Calculated properties

Sc$_2$V$_3$F$_{15}$ (space group Pmm2)
functional: r2SCAN+U
largest site-resolved magnetic moment: 1.54 Bohr magnetons
net magnetization: 0.00 T
energy of the lowest non-ferromagnetic order relative to the ferromagnetic state: -10.4 meV per magnetic atom

Be4OF6 (space group R3)
functional: PBE
theoretical density: 2.60 g/cc
signed distance to the hull of all other phases (positive above): 72 meV atom⁻¹
cohesive energy (E$_{coh}$): 5.36 eV atom⁻¹

PbSi$_2$O$_6$ (space group P-31m)
functional: DD-r2SCANH with spin-orbit coupling
DD-r²SCANH direct–fundamental gap difference E$_g$,dir − E$_g$: 0.20 eV

Ti3Bi (space group Pm-3m), no spin
functional: r2SCAN+rVV10
cell volume per atom: 18 Å³ per atom

Ca$_3$Si$_8$P$_8$Cl$_6$ (space group C2)
functional: r2SCAN+rVV10
net magnetic moment μ: 0.0 Bohr magnetons per atom

CsAlH$_2$ (space group Cmcm)
functional: r2SCAN
cell volume per atom: 24 Å³ per atom

lithium trisilicate (space group C2)
functional: r2SCAN
formation energy from the elements: -2.8 eV atom⁻¹

Sc2SbAsO6 (space group R3)
functional: rev-vdW-DF2
net magnetic moment μ: 0.0 Bohr magnetons per atom

YRe$_2$ (space group P6$_3$/mmc)
functional: r2SCAN
theoretical density: 13.75 g/cc
signed distance to the hull of all other phases (positive above): -174 meV atom⁻¹
cohesive energy (E$_{coh}$): 6.63 eV atom⁻¹
density of states at the Fermi level: 0.71 per eV per atom

WMoO$_6$ (space group P2$_1$/c)
functional: r2SCAN
theoretical density: 5.80 g/cc
signed distance to the hull of all other phases (positive above): 4 meV atom⁻¹
cohesive energy (E$_{coh}$): 6.02 eV atom⁻¹

ferrous pseudobrookite (FeTi$_2$O$_5$)
functional: r2SCAN+U
theoretical density: 4.13 g/cc
signed distance to the hull of all other phases (positive above): 2 meV atom⁻¹

Fe$_3$Cr$_5$S$_{12}$ (space group P3)
functional: r2SCAN
cell volume per atom: 17 Å³ per atom

PtSnBr$_4$Cl$_2$ (space group P1)
functional: rev-vdW-DF2
net magnetic moment μ: 0.0 Bohr magnetons per atom

příbramite (copper antimony diselenide) (space group Pnma)
functional: r2SCAN+rVV10
net magnetic moment μ: 0.0 Bohr magnetons per atom

Na$_3$Bi$_5$O$_{12}$ (space group Pm)
functional: r2SCAN
net magnetic moment μ: 0.0 Bohr magnetons per atom

cesium monouranate (space group I4/mmm)
functional: r2SCAN
formation energy from the elements: -2.8 eV atom⁻¹
experiment: formation enthalpy = -1931 kJ/mol (298.15 K)

Y$_2$CuTe$_3$I (space group P3m1)
functional: r2SCAN+rVV10
formation energy from the elements: -1.3 eV atom⁻¹

ZnCN2 (space group R-3m)
functional: r2SCAN+rVV10
theoretical density: 4.18 g/cc
signed distance to the hull of all other phases (positive above): 29 meV atom⁻¹
cohesive energy (E$_{coh}$): 4.88 eV atom⁻¹

Li7ONS (space group I4mm)
functional: r2SCAN+rVV10
calculated E$_g$: 2.5 eV

Ti$_2$MoB$_6$ (space group R-3m)
functional: r2SCAN
theoretical density: 5.55 g/cc
signed distance to the hull of all other phases (positive above): 21 meV atom⁻¹
cohesive energy (E$_{coh}$): 6.67 eV atom⁻¹
density of states at the Fermi level: 0.27 per eV per atom

Li$_2$RhF$_7$ (space group C2/c)
functional: r2SCAN
formation energy from the elements: -2.2 eV atom⁻¹

silylsodium (space group Cm)
functional: r2SCAN
theoretical density: 1.23 g/cc
signed distance to the hull of all other phases (positive above): 32 meV atom⁻¹
cohesive energy (E$_{coh}$): 2.64 eV atom⁻¹

SbAsTe$_2$I$_2$ (space group Cm)
functional: r2SCAN+rVV10
theoretical density: 5.78 g/cc
signed distance to the hull of all other phases (positive above): 7 meV atom⁻¹
cohesive energy (E$_{coh}$): 2.48 eV atom⁻¹

W$_5$IrC$_4$ (space group R-3m)
functional: r2SCAN
theoretical density: 16.90 g/cc
signed distance to the hull of all other phases (positive above): 73 meV atom⁻¹
cohesive energy (E$_{coh}$): 7.87 eV atom⁻¹
density of states at the Fermi level: 0.20 per eV per atom

arsenic(III) fluoride (space group R3m)
functional: rev-vdW-DF2
net magnetic moment μ: 0.0 Bohr magnetons per atom

BaBeSi$_2$O$_6$ (space group Cc)
functional: r2SCAN
theoretical density: 4.08 g/cc
signed distance to the hull of all other phases (positive above): 96 meV atom⁻¹
cohesive energy (E$_{coh}$): 6.29 eV atom⁻¹

shandite-type Pd$_3$Pb$_2$Se$_2$
functional: r2SCAN
modulus of elasticity in shear: 19 GPa
Young's modulus: 53 GPa

VW$_3$O$_6$ (space group Pc)
functional: r2SCAN+U
calculated E$_g$: 0.8 eV

BaGeH$_3$ (space group C2/m)
functional: HSE06
formation energy from the elements: -0.3 eV atom⁻¹

L10 MnGa (space group P4/mmm)
functional: PBE
largest site-resolved magnetic moment: 2.54 Bohr magnetons
net magnetization: 1.09 T
spin polarization ratio at the Fermi energy (absolute value): 27 %
energy of the lowest non-ferromagnetic order relative to the ferromagnetic state: 52 meV per magnetic atom
experiment: MnGa (L1_0, P4/mmm): saturation magnetisation = 0.78 T

Li$_3$Sn (space group P3m1)
functional: a learned potential, on a structure that the potential relaxed and DFT didn't
volume after relaxation with a machine-learning interatomic potential instead of DFT: 17.40 Å³ per atom
formation energy from a machine-learning potential on its own relaxed structure without DFT relaxation: -0.421 eV atom⁻¹
MLP-predicted formation energy with respect to competing phases for a structure relaxed by the MLP only, without DFT: 12 meV atom⁻¹

Co$_3$Cr$_2$F$_{15}$ (space group C2/c), transition: Néel
functional: r2SCAN+U linear response, Monte Carlo
linear-response Néel temperature T$_N$: 238 K